MACE-MPA-0 (machine-learned potential) gives W2MoSi6 (C222, #21) (+2.4% isotropic strain within the (100) plane) a lowest optical phonon at the zone centre (negative if imaginary) of 108.8 cm⁻¹.
DFT-PBE gives a freestanding sheet of InSe (under an in-plane biaxial strain of +1%) a lowest optical phonon at the zone centre (negative if imaginary) of 37.91 cm⁻¹.
Stillinger-Weber (force field) gives ordered Cd0.625Zn0.375Te (Cm, #8) a lowest optical phonon at the zone centre (negative if imaginary) of 37.34 cm⁻¹.
MACE-MPA-0+D3(BJ) (machine-learned potential) predicts that Pb2ZrTiO6 (Pmm2) has a lowest optical phonon at the zone centre (negative if imaginary) of 17.76 cm⁻¹.
DFT-PBEsol predicts that a freestanding sheet of CaI2 has a lowest optical phonon at the zone centre (negative if imaginary) of 67.96 cm⁻¹.
MACE-MPA-0 (machine-learned potential) predicts that ordered Sn0.5Ge0.25Si0.25O2 (Cmm2, #35) has a lowest optical phonon at the zone centre (negative if imaginary) of 144.9 cm⁻¹.
DFT-PBE gives ordered InP0.25As0.75 (P3m1, #156) a lowest optical phonon at the zone centre (negative if imaginary) of 33.17 cm⁻¹.
MACE-MPA-0 (machine-learned potential) predicts that ordered HgTe0.25S0.25Se0.5 (Pm, #6) has a lowest optical phonon at the zone centre (negative if imaginary) of 14.13 cm⁻¹.
MACE-MPA-0 (machine-learned potential) predicts that Na5Sr2As3 (I4/mmm, #139) has a lowest optical phonon at the zone centre (negative if imaginary) of 33.28 cm⁻¹.
DFT-PBEsol gives CsPbBr2I (P4/mmm, #123) (uniaxial strain ε = +0.8% along [110]) a lowest optical phonon at the zone centre (negative if imaginary) of -29.47 cm⁻¹.
optB88-vdW predicts that antifluorite Mg2Sn (under +4.5% shear between [001] and [110]) (remark: doubtful: differences from other cells or methods may come from unequal k-meshes, smearings or other settings) has a lowest optical phonon at the zone centre (negative if imaginary) of 173.1 cm⁻¹.
rev-vdW-DF2 gives orthorhombic SiSe2 (+1.5% isotropic strain within the (001) plane) a lowest optical phonon at the zone centre (negative if imaginary) of 48.63 cm⁻¹.
DFT (LDA) gives a freestanding sheet of ordered W0.5Mo0.5S2 (under an in-plane biaxial strain of +2.25%) a lowest optical phonon at the zone centre (negative if imaginary) of 139.0 cm⁻¹.
DFT (LDA) gives TaNb2C3 (Immm) (+1% biaxial strain in the (001) plane) a lowest optical phonon at the zone centre (negative if imaginary) of 139.0 cm⁻¹.
DFT-PBEsol predicts that Al3PAs2 (Imm2) (-1.5% uniaxial strain along [010], other dimensions held) has a lowest optical phonon at the zone centre (negative if imaginary) of 89.97 cm⁻¹, a mean electronic relative permittivity of 9.072 and a long-wavelength refractive index (mean over directions) of 3.012.
SevenNet-0 (machine-learned potential) predicts that AuCu5Br6 (P3m1, #156) has a lowest optical phonon at the zone centre (negative if imaginary) of -60.32 cm⁻¹.
PET-OMat-S (machine-learned potential) predicts that Fe2CoPdNi4 (Pmmm) has a lowest optical phonon at the zone centre (negative if imaginary) of 129.4 cm⁻¹.
DFT (LDA) predicts that wurtzite GaAs (P63mc) (-1.2% biaxial strain in the (0001) plane) has a lowest optical phonon at the zone centre (negative if imaginary) of 56.21 cm⁻¹.
GFN1-xTB (tight binding) gives ordered In0.5Ga0.5N (P3m1, #156) (+1.5% [1-100] uniaxial strain, lateral dimensions fixed) a lowest optical phonon at the zone centre (negative if imaginary) of 79.09 cm⁻¹.
DFT-PBEsol predicts that MoIrSi (F-43m) has a lowest optical phonon at the zone centre (negative if imaginary) of 245.8 cm⁻¹.
DFT-PBE gives YPtBi (F-43m, #216) a lowest optical phonon at the zone centre (negative if imaginary) of 111.3 cm⁻¹.
DFT-PBE predicts that InGa2P3 (P3m1, #156) (biaxially strained by -3.6% in the (11-20) plane, cell otherwise fixed) has a lowest optical phonon at the zone centre (negative if imaginary) of 49.30 cm⁻¹.
DFT-PBEsol predicts that NiAs-type MgTe (P63/mmc, #194) has a lowest optical phonon at the zone centre (negative if imaginary) of 94.09 cm⁻¹, a mean electronic relative permittivity of 9.041 and a long-wavelength refractive index (mean over directions) of 3.007.
DFT-PBE predicts that t-HfO2 (+1.5% isotropic strain within the (110) plane) has a lowest optical phonon at the zone centre (negative if imaginary) of -38.50 cm⁻¹ and a mean electronic relative permittivity of 4.995. Measurements on unstrained HfO2 (phase not stated) find an electronic permittivity of 4 (refractive index squared).
PET-OMAD-S+D3(BJ) (machine-learned potential) gives BiSbSe3 (R3m, #160) (-0.5% isotropic strain within the (0001) plane) a lowest optical phonon at the zone centre (negative if imaginary) of 50.94 cm⁻¹.
PBE+D3(BJ) predicts that rhombohedral SbI3 (biaxially strained by +3% in the (0001) plane, cell otherwise fixed) has a lowest optical phonon at the zone centre (negative if imaginary) of 33.94 cm⁻¹, a mean electronic relative permittivity of 6.967 and a long-wavelength refractive index (mean over directions) of 2.639. Experimentally, unstrained SbI3 (R-3) has an electronic permittivity of 5.3 (in the basal plane) and a refractive index of 2.78 (at 589 nm, 298 K).
Tersoff (force field) gives ordered Si0.5Ge0.5 (Ama2, #40) (under +1.5% shear between [001] and [010]) a lowest optical phonon at the zone centre (negative if imaginary) of 124.1 cm⁻¹.
MACE-MPA-0 (machine-learned potential) gives LaYAl2O6 (Imm2) a lowest optical phonon at the zone centre (negative if imaginary) of 49.93 cm⁻¹.
DFT (LDA) predicts that GeSi3 (R3m) (-2% biaxial strain in the (0001) plane) has a lowest optical phonon at the zone centre (negative if imaginary) of 93.72 cm⁻¹.
DFT-PBEsol predicts that 3C-SiC (F-43m, #216) (+0.5% isotropic strain within the (001) plane) has a lowest optical phonon at the zone centre (negative if imaginary) of 779.8 cm⁻¹, a mean electronic relative permittivity of 7.088, a long-wavelength refractive index (mean over directions) of 2.662 and a birefringence (extraordinary less ordinary index) of -0.006. Experimentally, unstrained SiC (3C, F-43m) has an electronic permittivity of 6.52 and a refractive index of 2.7 (at 500 nm). Experimentally, unstrained SiC (moissanite, P63mc) has a size of the birefringence of 0.043 (synthetic).
DFT-PBE predicts that ScTaO4 (Cmmm) has a lowest optical phonon at the zone centre (negative if imaginary) of -42.93 cm⁻¹, a mean electronic relative permittivity of 5.281 and a long-wavelength refractive index (mean over directions) of 2.298.
CHGNet 0.3.0 (machine-learned potential) predicts that a freestanding sheet of WSeTe (uniaxial Δa/a0 = +0.75%, with a the shortest lattice vector) has a lowest optical phonon at the zone centre (negative if imaginary) of 97.04 cm⁻¹.